Formula & Symmetry & Case & Theory & Remark & Result & expt. \\
\hline
C₆H₆In₂F₂O₄ & #2 & - & r2SCAN+D3(BJ)-ATM & - & calculated lowest direct bandgap 3.569 eV & - \\
La4InGa3O12 & P-1 & - & DFT (r2SCAN) & - & mean atomic volume 12 Å3/atom & - \\
Ba4PtSI2 & P2/m & - & DFT (r2SCAN) & - & E_form -1.7 eV atom⁻¹ & - \\
hcp Ru & - & biaxially strained by -0.8% in the (0001) plane & DFT (PBEsol) & - & mean atomic volume 13 Å3/atom & unstrained Ru (P63/mmc): volume = 13.55 Å³/atom (diffraction) \\
Ga₄BP₅ & #160 & P = 3 GPa & hybrid DFT (HSE06) & - & calculated lowest direct bandgap 1.479 eV; mh* (harmonic average over directions) 0.242 m_e & - \\
Ba3GeTe4 & P4/mmm & - & DFT (LDA) & - & mh* (harmonic average over directions) 0.407 m_e; median optical excitation energy 2.705 eV & - \\
HfZrS₃Se & #6 & - & SevenNet-0+D3(BJ) (machine-learned potential) & - & K0 42 GPa & - \\
GaAlBAs₂P & #1 & - & DFT (r2SCAN) & - & calculated band gap 0.8 eV & - \\
Ta₃PbC & #63 & - & vdW-DF & - & D(E) averaged from about 0.2 eV below to about 0.2 eV above EF 0.617 states/eV per atom & - \\
tetragonal PbTiO3 & P4mm & +2.25% shear strain between [110] and [001] & LDA+U & - & calculated lowest direct bandgap 2.860 eV & - \\
CoNiP & #129 & biaxially strained by -3% in the (100) plane & MACE-MPA-0 (machine-learned potential) & - & E(ε) − E(0) 19.34 meV per atom; average in-plane normal stress (+ tensile, − compressive) -10.27 GPa & - \\
UMn₂Sn₂ & #139 & - & DFT (LDA) & not the ground state & magnetization M 1.3 μB per atom & - \\
TaW₃Se₇Te & #156 & - & r2SCAN+rVV10 & - & D(E) averaged from about 0.4 eV below to about 0.4 eV above EF 0.244 states/eV per atom & - \\
ordered ZnSe₀.₅Te₀.₅ & #160 & 50% unlike-species pairs, R3m ordering & DFT (PBEsol) & - & ΔE relative to the R3m ordered structure (25% unlike pairs) 1.773 meV per atom & - \\
KTlPb₂Br₆ & #146 & - & hybrid DFT (HSE06) & - & lowest photon energy hν with α ≥ 10 μm⁻¹ 3.769 eV; reflectance R at λ = 589 nm 12.37 %; refractive index n (λ = 589 nm) 2.085; extinction coefficient k at 589 nm 0.000; refractive index n (λ = 193 nm) 1.919; extinction coefficient k at 193 nm 1.326 & - \\
NaRhF6 & R-3 & +1% biaxial strain in the (0001) plane & DFT (r2SCAN) & doubtful: the cell may not be fully relaxed & E(ε) − E(0) -0.166 meV per atom & - \\
ordered BaGa₀.₅Al₀.₅ & #160 & - & DFT (r2SCAN) & - & a-axis length 4.492 Å; unit-cell parameter c 27.80 Å; calculated density 3.808 g/cm^3; average nearest-neighbour interatomic distance 3.070 Å & - \\
PdAu2Sn4 & R-3m & on the lattice of PdAu2In4 & DFT (r2SCAN) & - & average nearest-neighbour interatomic distance 2.747 Å; d_avg (Sn site to first-shell neighbours) 2.908 Å & - \\
InAl2P2As & P3m1 & - & PET-MAD-S 1.6 (machine-learned potential) & - & elastic stiffness c44 30.68 GPa; ν_VRH 0.278; empirically predicted hardness HV 5.607 GPa; speed of sound (longitudinal, polycrystalline) 5.732 km/s; speed of sound (shear waves, polycrystal) 3.177 km/s; elastic-constant Debye temperature TD 370.5 K & - \\
In5N4P & R3m & +2% uniaxial strain along [11-20] & GFN1-xTB (tight binding) & - & mean atomic volume 19 Å3/atom & - \\
C4H4N6S5 & P21/c & - & r2SCAN+D3(BJ) & - & mh* (harmonic average over directions) 1.924 m_e & - \\
Li4FeP2 & Immm & - & DFT (PBEsol) & - & calculated density 1.680 g/cm^3; average nearest-neighbour interatomic distance 2.342 Å; a-axis length 3.994 Å; lattice constant b 6.561 Å; unit-cell parameter c 10.98 Å; d_avg (P site to first-shell neighbours) 2.148 Å & - \\
Zn₄NiCuGa₂ & #123 & - & HSEsol & - & calculated band gap 0.0 eV & - \\
C₁₈H₁₂AuS₁₂ & #2 & - & optB88-vdW & - & D(E) averaged from about 0.4 eV below to about 0.4 eV above EF 0.125 states/eV per atom & - \\